{"compound": "Na2PbSiSe4", "space_group": "#121", "method": "PBEsol", "atomic volume [Å3/atom]": 30.6}
{"compound": "NiAgAl4", "space_group": "P3m1", "method": "PBEsol", "formation enthalpy [eV per atom]": -0.17}
{"compound": "MnNiGe", "space_group": "#194", "system": "ferromagnetic alignment", "method": "LDA (VWN)", "magnetization M [μ_B/atom]": 0.84}
{"compound": "Nb5TaC3N3", "space_group": "P3m1", "method": "r²SCAN", "crystallographic density Dx [g cm⁻³]": 8.955, "average nearest-neighbor distance [Å]": 2.232, "a-axis length [Å]": 3.002, "lattice constant c [Å]": 17.19, "⟨dNN⟩ (Ta site, 6-fold coordination) [Å]": 2.251}
{"compound": "face-centered cubic Ni", "method": "OFR2", "atomic volume [Å3/atom]": 10.4, "measured": "volume = 10.94 Å³/atom (293 K, diffraction)"}
{"compound": "ZnGa2SeTe3", "space_group": "#1", "system": "ordered P1 structure with 42% unlike-atom pairs", "method": "HSE06", "atomic volume [Å3/atom]": 29.2}
{"compound": "Co5Cu3", "space_group": "Pmm2", "method": "PBEsol", "mean density of states in a window of roughly ±0.2 eV centred on EF [states/eV per atom]": 0.999, "electron spin polarization in an energy window around EF [%]": -65.90, "largest local magnetic moment (spin contribution) [μB]": 1.610}
{"compound": "Ti4O5", "space_group": "#87", "method": "PET-OMat-S (machine-learned potential)", "atomic volume [Å3/atom]": 10.2}
{"compound": "CoPtNi2Al4", "space_group": "P4mm", "method": "HSE06", "remark": "doubtful: it includes the strain energy of another functional's geometry", "formation enthalpy [eV per atom]": -0.78}
{"compound": "In2SnS", "space_group": "#122", "system": "+4.5% (001) biaxial strain", "method": "r²SCAN", "a-axis length [Å]": 6.515, "lattice constant c [Å]": 12.12, "crystallographic density Dx [g cm⁻³]": 4.914, "average nearest-neighbor distance [Å]": 2.727, "min. Sn–1NN distance [Å]": 2.818, "longest Sn–neighbour distance in the first coordination sphere [Å]": 2.818}
{"compound": "Co2AgCu", "space_group": "#99", "method": "HSE06", "calculated energy gap [eV]": 0.00}
{"compound": "B20 MnGe", "method": "LDA", "magnetization M [μ_B/atom]": 1.00, "measured": "saturation moment per atom = 0.95 μB (B20, in a saturating field, 5 K, approximate; field-induced technical saturation above about 13 T, helimagnet, magnetization curves)"}
{"compound": "TiZnAl", "space_group": "#194", "method": "HSE12s", "single-crystal elastic constant C44 [GPa]": 93.82, "ν (Hill average)": 0.197, "speed of sound (longitudinal, polycrystalline) [km/s]": 6.858, "transverse elastic wave velocity in the polycrystal [km/s]": 4.215, "ΘD (elastic) [K]": 556.4}
{"compound": "Hf6Ga2C", "space_group": "#123", "method": "rev-vdW-DF2", "mean density of states in a window of roughly ±0.2 eV centred on EF [states/eV per atom]": 0.764}
{"compound": "Ga4Si2TeSe", "space_group": "#82", "system": "at 1 gigapascals", "method": "HSE12", "calculated minimum direct band gap [eV]": 1.694}
{"compound": "Al7Sb5As2", "space_group": "#160", "system": "-2% (0001) biaxial strain", "method": "PBEsol", "atomic volume [Å3/atom]": 26.7}
{"compound": "TiAu4", "space_group": "#87", "method": "HSE06", "formation enthalpy [eV per atom]": -0.27}
{"compound": "α-CF4", "system": "at 1 gigapascals", "method": "PBEsol+D3(BJ)", "atomic volume [Å3/atom]": 11.1, "measured": "CF4 (C2/c) at ambient pressure: volume = 13.28 Å³/atom (diffraction)"}
{"compound": "Zn3Pb5Se4Te4", "space_group": "Cm", "method": "HSE06", "calculated minimum direct band gap [eV]": 1.582, "median of the optical transition energies [eV]": 3.990}
{"compound": "TiPdGe", "space_group": "P-6m2", "method": "PET-OMat-S (machine-learned potential)", "formation enthalpy [eV per atom]": -0.63}
{"compound": "Y9Al3SO2", "space_group": "P-3m1", "system": "+1.5% uniaxial strain along [0001]", "method": "TM", "mean density of states in a window of roughly ±0.4 eV centred on EF [states/eV per atom]": 0.650}
{"compound": "MnCu2TeO6", "space_group": "#146", "method": "mBEEF", "magnetization M [μ_B/atom]": 0.30}
{"compound": "Co5Pt4Ni", "space_group": "#156", "method": "MACE-MPA-0 (machine-learned potential)", "bulk modulus K [GPa]": 219}
{"compound": "Fr2PtF5", "space_group": "#123", "method": "PBEsol", "real refractive index (193 nm)": 2.673, "193 nm extinction coefficient": 0.611}